{"compound": "La2N3", "space_group": "P-3m1", "method": "PBEsol", "computed band gap [eV]": 0.00}
{"compound": "SnZn3Se2Te2", "space_group": "P4/mmm, tetragonal", "method": "mBEEF", "density of states within about 0.2 eV of the Fermi level [states/eV per atom]": 0.234}
{"compound": "ZrSiO4", "space_group": "Pmmm", "method": "MACE-MPA-0+D3(BJ) (machine-learned potential)", "energy of formation [eV per atom]": -2.92, "observed": "ZrSiO4 (zircon, I41/amd): formation enthalpy = -2033.4 kJ/mol (298 K)"}
{"compound": "GaZnMg", "space_group": "I4mm, tetragonal", "method": "WC", "lowest optical phonon at the zone centre (negative if imaginary) [cm⁻¹]": 132.8}
{"compound": "MoGd2O2", "space_group": "I4/mmm, tetragonal", "system": "+2% uniaxial deformation along [001]", "method": "PBEsol", "volume [Å³ per atom]": 19.2}
{"compound": "MnNi4Ge6", "space_group": "I-42m", "method": "r2SCAN", "density of states within about 0.4 eV of the Fermi level [states/eV per atom]": 0.438, "spin polarisation near the Fermi level [%]": -11.50, "shear modulus (Hill average) [GPa]": 37.38, "Young's modulus (Hill average) [GPa]": 101.5, "elastic constant C11 [GPa]": 163.3, "elastic constant C12 [GPa]": 119.2}
{"compound": "BaPtAl2", "space_group": "Cmcm", "method": "PBEsol", "energy of formation [eV per atom]": -0.77}
{"compound": "Na6Si2O7 (sodium pyrosilicate)", "space_group": "P2/c, monoclinic", "system": "in the unit cell of Ag6Si2O7", "method": "r2SCAN", "mean distance to the nearest neighbour [Å]": 1.881, "mean distance from the Na site to its first shell of neighbours [Å]": 2.299}
{"compound": "EuRuAs", "space_group": "P4/nmm", "method": "rVV10", "volume [Å³ per atom]": 21.3}
{"compound": "beta-gallium(III) nitride", "system": "+0.8% uniaxial deformation along [110]", "method": "CAM-B3LYP", "volume [Å³ per atom]": 11.4, "observed": "unstrained GaN (P63mc): volume = 11.52 Å³/atom (diffraction)"}
{"compound": "fcc argon", "method": "PET-OMat-S+D3(BJ) (machine-learned potential)", "volume [Å³ per atom]": 39.1}
{"compound": "ordered PbSe0.5Te0.5", "space_group": "Cm, monoclinic", "method": "HSE06", "computed band gap [eV]": 0.98, "observed": "PbSe0.5Te0.5 (alloy, Fm-3m): band gap = 0.3 eV (300 K, optical gap)"}
{"compound": "PdRuY", "space_group": "Imma, orthorhombic", "method": "r2SCAN", "density [g/cm³]": 9.029, "mean distance to the nearest neighbour [Å]": 2.740, "lattice constant a [Å]": 5.022, "lattice constant b [Å]": 5.409, "lattice constant c [Å]": 8.028, "mean distance from the Pd site to its 6 nearest neighbours [Å]": 2.719}
{"compound": "Ag2LiPCl6", "space_group": "R3, rhombohedral", "system": "biaxially strained by -3% in the (0001) plane", "method": "r²SCAN+D3(BJ)", "volume [Å³ per atom]": 30.3}
{"compound": "C10H4N2S2", "space_group": "P-1, triclinic", "system": "(010)-plane biaxial strain: +1%, cell clamped out of plane", "method": "LDA", "remark": "doubtful", "hole mass (harmonic mean over directions) [m_e]": 2.358}
{"compound": "Zn2Al3", "space_group": "P-3m1", "system": "on the lattice of Au2Al3", "method": "r²SCAN+D3(BJ)+SOC", "remark": "doubtful", "density of states within about 0.2 eV of the Fermi level [states/eV per atom]": 0.434}
{"compound": "Pt3Pd3Cr2", "space_group": "Fmmm, orthorhombic", "method": "PBEsol", "remark": "not the ground state", "density of states within about 0.4 eV of the Fermi level [states/eV per atom]": 1.324, "largest spin moment on one atom [μB]": 2.785}
{"compound": "InYTeSe", "space_group": "R3m, rhombohedral", "method": "HSE06", "computed band gap [eV]": 0.50}
{"compound": "Ga4Co5Fe", "space_group": "P4/mmm, tetragonal", "system": "biaxially strained by -0.8% in the (100) plane", "method": "PBEsol", "volume [Å³ per atom]": 11.3}
{"compound": "MgPbS2", "space_group": "I-42d, tetragonal", "method": "r2SCAN", "mean electron mass [electron masses]": 0.51}
{"compound": "Al3BNP3", "space_group": "Cm", "system": "+2% biaxial strain in the (010) plane, other dimensions held", "method": "mBEEF", "onset of strong absorption (10 per μm) [eV]": 2.872, "reflectance at 589 nm [%]": 26.93, "refractive index at 589 nm": 3.152, "extinction coefficient at 589 nm": 0.120, "refractive index at 193 nm": 2.171, "extinction coefficient at 193 nm": 2.615}
{"compound": "AgY4Mg3", "space_group": "P4/mmm, tetragonal", "system": "biaxially strained by -0.5% in the (110) plane", "method": "r2SCAN", "density of states within about 0.2 eV of the Fermi level [states/eV per atom]": 0.971, "energy relative to the unstrained cell [meV/atom]": 0.407, "mean in-plane stress, positive in tension [GPa]": -0.528}
{"compound": "Cd2RaP2", "space_group": "P-3m1, trigonal", "method": "r2SCAN", "volume [Å³ per atom]": 26.8}
{"compound": "AlCo4Fe2Si", "space_group": "P4/nmm, tetragonal", "method": "PBEsol", "density of states within about 0.4 eV of the Fermi level [states/eV per atom]": 0.852, "spin polarisation near the Fermi level [%]": -54.90, "largest spin moment on one atom [μB]": 2.737}